DFT results

Sn4SeS3Te4, sheet
functional: PBE+D3(BJ)
remark: doubtful
work function Φ: 5.08 eV

Al2W3Ti3C4 (P-3m1), substitutional Zr impurity at the Ti site (6-fold site), 11.1% Zr
functional: PBE
lattice parameter a: 3.086 Å
length of lattice vector c: 18.65 Å
mean distance between the dopant and its 6 nearest neighbours: 2.270 Å
relative change in volume per atom: 1.431 %

rock-salt CaSe (Fm-3m), (110) surface, 12.5 Å film
functional: PBE0@PBE
EA: 1.72 eV
lab value: CaSe (Fm-3m): electron affinity = 2.32 eV (temperature dependence of conductivity and thermionic emission)

GaP (I-4m2), substitutional Sn impurity at the Ga site, under +2.4% of biaxial strain in the (001) plane, 6.25% Sn
functional: PBE
lattice parameter a: 3.985 Å
length of lattice vector c: 5.453 Å
mean distance between the dopant and its 4 nearest neighbours: 2.569 Å
relative change in volume per atom: 1.117 %